Simulation summary

DFT (LDA) run on MgO, (110) film, about 7 Å thick, with Ni for the outermost Mg finished: magnetic moment per atom = 0.4 μ_B/atom
DFT-PBE run on L21 Ni2MnSn, (110)-oriented surface, 8.6 Å film finished: magnetic moment per atom = 1.1 μ_B/atom
DFT-r2SCAN run on La2Co3 [Cmce], (110) surface, 4.3 Å film finished: magnetic moment per atom = 0.5 μ_B/atom
WC run on MnPtSe4, 2D form finished: magnetic moment per atom = 0.5 μ_B/atom
DFT-PBEsol run on VO2 (vanadium dioxide), (100)-oriented slab, about 11 Å thick, with S for the outermost O finished: magnetic moment per atom = 0.3 μ_B/atom
MS2 run on NiClI [R3m], sheet, 2 layers finished: magnetic moment per atom = 0.7 μ_B/atom
HSEsol run on CoCl2 (cobalt(II) chloride) [P-3m1], 2D form, 3 layers finished: magnetic moment per atom = 1.0 μ_B/atom
DFT (LDA) run on PtNi2, (110)-oriented slab, about 8 Å thick ({100} on the underlying cubic axes), with Au for the outermost Pt finished: magnetic moment per atom = 0.5 μ_B/atom
DFT-PBEsol run on RhCo [R-3m], (10-10)-oriented surface, 3.8 Å film finished: magnetic moment per atom = 1.3 μ_B/atom
DFT-HSE06 run on CrCl3 (chromium trichloride) [C2/m], 2D form, 1 layer finished: magnetic moment per atom = 0.8 μ_B/atom
DFT-r2SCAN run on CoCuAl2 [P4/mmm], (110)-oriented surface, 6.1 Å film (remark: doubtful) finished: magnetic moment per atom = 0.2 μ_B/atom
DFT-PBEsol run on MnNi3, (111)-oriented slab, about 8 Å thick, with Pd for the outermost Ni finished: magnetic moment per atom = 1.2 μ_B/atom
DFT-PBEsol run on Cs3V2CrF12 [Amm2] finished: magnetic moment per atom = 0.4 μ_B/atom
PBE+D3(BJ) run on ordered TiCl1.5Br1.5 [R3], 2D form, 2 layers finished: magnetic moment per atom = 0.2 μ_B/atom
DFT-PBE run on IrCo [P63/mmc] (remark: not the ground state; doubtful) finished: magnetic moment per atom = 0.9 μ_B/atom
DFT-r2SCAN run on full-Heusler Co2ZrGa [Fm-3m], (110) surface, 8.5 Å film finished: magnetic moment per atom = 0.3 μ_B/atom
DFT-PBE run on MoRu [Pm-3m] finished: magnetic moment per atom = 0.3 μ_B/atom
DFT (LDA) run on O'3-sodium nickelate [C2/m], (100)-oriented surface, 5.0 Å film finished: magnetic moment per atom = 0.2 μ_B/atom
DFT-PBEsol run on L12 Fe3Ni (remark: doubtful) finished: magnetic moment per atom = 1.9 μ_B/atom
revPBE run on Mn3S2Se [Immm], (010) surface, 7.3 Å film finished: magnetic moment per atom = 1.9 μ_B/atom
DFT-HSE06 run on VHfS4 [P2/m], 2D form, 1 layer finished: magnetic moment per atom = 0.2 μ_B/atom
DFT-r2SCAN run on RuCoGeSi, (100)-oriented slab, about 14 Å thick (on the ordered crystal's own axes), with Sn for the outermost Ge finished: magnetic moment per atom = 0.2 μ_B/atom
DFT (LDA) run on CrPt3Se8 [P2/m], 2D form, 1 layer finished: magnetic moment per atom = 0.2 μ_B/atom
DFT-PBE run on orthorhombic CrVO4 [Cmcm], (110) surface, 13.9 Å film finished: magnetic moment per atom = 0.5 μ_B/atom
PBE+U run on LiCoF4 [P21/c] (remark: not the ground state) finished: magnetic moment per atom = 0.7 μ_B/atom
DFT-PBE run on K2NiF4-type Sr2CrO4, (001)-oriented surface, 6.4 Å film finished: magnetic moment per atom = 0.3 μ_B/atom
vdW-DF-C09 run on L10 NiPt [P4/mmm] finished: magnetic moment per atom = 0.5 μ_B/atom; vs observed: Ni0.5Pt0.5 (alloy, Fm-3m): saturation moment per atom 0.22 μB (average moment per atom)
DFT-r2SCAN run on Fe3Co3IrIn [Pmmm] finished: magnetic moment per atom = 1.9 μ_B/atom
DFT-PBE run on Fe2Ni3, (001) film, about 13 Å thick ({110} on the underlying cubic axes) finished: magnetic moment per atom = 1.5 μ_B/atom
DFT-PBEsol run on MnCoP [Pnma], (010)-oriented surface, 6.8 Å film finished: magnetic moment per atom = 1.0 μ_B/atom
DFT-PBEsol run on wolframite nickel(II) tungstate finished: magnetic moment per atom = 0.3 μ_B/atom
DFT-PBEsol run on CoNiCu [I4mm], (100)-oriented surface, 4.9 Å film finished: magnetic moment per atom = 0.8 μ_B/atom